First-principles data

r²SCAN predicts that the orthorhombic lithium dihydrogen arsenate(110) surface (Pna2$_1$, orthorhombic) has an ionisation energy of 7.41 eV.

r²SCAN gives BaNi12B6 (R-3m) a V/N of 10.4 A^3/atom. When it is measured, the volume is 10.65 Å³/atom (diffraction).

r²SCAN gives orthorhombic As1 H1 Ti2 (Cmcm, orthorhombic) a bulk elastic modulus of 142 GPa.

r²SCAN gives the monoclinic Al4 Fe1 Gd1(120) surface (P2$_1$/m, monoclinic) a surface energy σ of 1.34 J m⁻².

G0W0 with spin-orbit coupling predicts that Mg2Nb2O7 (P21/c) has a calculated band gap of 5.22 eV.

r2SCAN+DMFT at 600 K with a fixed double counting, paramagnetic predicts that orthorhombic Ni1 Pt2 Ta1 (Pmmn, orthorhombic) has a DMFT bandgap E$_g$ in the PM phase of 0.0 eV, a m*/m$_{band}$ (DMFT) of 1.18, a Sommerfeld coefficient γ per formula unit from DMFT of 4.5 mJ/(mol K²), a largest DMFT instantaneous local moment m$_{inst}$ along the spin quantisation axis of 0.98 μB and a max. long-lived local moment m$_z$ (DMFT, PM phase) of 0.08 μB.

r²SCAN gives the orthorhombic Fe3 Ga2 Mn3(001) surface (Pmmm, orthorhombic) a surface energy σ of 1.86 J m⁻².

TASK predicts that tetragonal Ge1 S4 Zn2 (I-42m, tetragonal) has a calculated offset of the lowest direct gap above the band gap from the TASK meta-GGA of 0.18 eV.

the RPA on formation and cohesion (on r2SCAN's orbitals) predicts that tetragonal Al1 Cu2 Ga1 S4 (I-4, tetragonal) has an atomisation energy per atom within the random phase approximation (RPA) of 3.81 eV per atom and a ΔE$_f$^RPA of -0.89 eV per atom.

r²SCAN gives orthorhombic B6 Mo2 V3 (Cmmm, orthorhombic) a bulk elastic modulus of 305 GPa.

r²SCAN predicts that orthorhombic Al1 Fe1 Ga1 (Pmmm, orthorhombic) (remark: not an altermagnet) has a current spin polarization along the optimal direction of 0.00 %, a maximum altermagnetic spin splitting of 0.00 eV and an avg. altermagnetic splitting ΔE$_{avg}$ of 0.000 eV.

r²SCAN gives the antifluorite rubidium selenide(111) surface (Fm-3m, cubic) a surface energy σ of 0.16 J m⁻².

r²SCAN predicts that cubic nickel (Fm-3m, cubic) (no spin) has an enthalpy of formation of 0.13 eV per atom.

r²SCAN gives tetragonal ordered ZnTe$_{0.5}$S$_{0.5}$ (I-42d, tetragonal) an enthalpy of formation of -0.74 eV per atom.

HSE06 gives CuAu-ordered CuInS2 (P-4m2) a calculated minimum direct band gap of 1.13 eV and a calculated band-gap energy (incl. SOC) of 1.12 eV. As measured, CuInS2 (I-42d) has a band gap of 1.5 eV (optical absorption and thermoreflectance) and a band gap of 1.57 eV.

HSE06 gives rhombohedral Ba1 C2 O6 Zn1 (R-3, rhombohedral) a calculated band gap of 5.81 eV.

r2SCAN+rVV10 gives Rb2TcCl6 (Fm-3m) a V/N of 26.7 A^3/atom.

r2SCAN+U gives monoclinic O3 Pr1 V1 (P2$_1$/c, monoclinic) an enthalpy of formation of -3.19 eV per atom.

r²SCAN gives tetragonal Fe4 Ni1 (I4/m, tetragonal) a V/N of 11.6 A^3/atom.

the RPA on formation and cohesion (on r2SCAN's orbitals) predicts that trigonal rubidium hexafluorohafnate (P-3m1, trigonal) has a ΔE$_f$^RPA of -3.62 eV per atom.

DFT (HSE06) predicts that orthorhombic Mg1 O5 V2 (Cmcm, orthorhombic) has a HSE06 generalized Kohn–Sham gap underlying the G₀W₀ calculation of 3.86 eV.

r²SCAN gives monoclinic Mg2 Nd1 O6 Ru1 (Pc, monoclinic) a theoretical density of 5.78 g/cm3 and a formation energy ΔE$_{cp}$ relative to the most competing phases of 33 meV per atom.

r2SCAN+rVV10 gives TlDyS2 (R-3m) a theoretical density of 6.97 g/cm3 and a formation energy ΔE$_{cp}$ relative to the most competing phases of -37 meV per atom.

r²SCAN gives cubic O2 Rb6 Te1 (Fm-3m, cubic) a theoretical density of 3.22 g/cm3, a formation energy ΔE$_{cp}$ relative to the most competing phases of 87 meV per atom and a cohesive energy (E$_{coh}$) of 2.42 eV per atom.

r²SCAN predicts that tetragonal Ge1 V1 Zr1 (I4/mmm, tetragonal) has a G of 85 GPa and a Young's modulus E of 210 GPa.

r²SCAN predicts that the monoclinic Ag1 F4 Li2(11-1) surface (C2/c, monoclinic) has a surface energy σ of 0.38 J m⁻².

r²SCAN gives tetragonal Ge1 Sc1 Ti1 (I4/mmm, tetragonal) (no spin) an enthalpy of formation of -0.74 eV per atom.

r²SCAN predicts that monoclinic Dy3 S6 Tb2 (C2/m, monoclinic) (remark: 4f moments left out) has a magnetic moment per atom of 0.00 μB/atom.

r²SCAN predicts that orthorhombic Al1 H5 Sr1 (Pbcm, orthorhombic) has an enthalpy of formation of -0.40 eV per atom.

r²SCAN predicts that NaCl-type cerium nitride has a theoretical density of 7.81 g/cm3, a formation energy ΔE$_{cp}$ relative to the most competing phases of -163 meV per atom, a cohesive energy (E$_{coh}$) of 6.08 eV per atom and a D(E$_F$) of 0.88 per eV per atom. As measured, it has a density of 8.09 g/cm³ (X-ray density) and a cohesive energy of 293 kcal/mol, or 6.35 eV per atom (six-coordinate structure).

r²SCAN predicts that ZrTa2N (P4/nmm) has a V/N of 15.4 A^3/atom.

derived from diffusion Monte Carlo on cohesion (with LDA's fixed nodes) and from the RPA on formation and cohesion (on r2SCAN's orbitals) gives Ca2AsI (R-3m) a RPA underestimation of the cohesive energy of 0.29 eV per atom.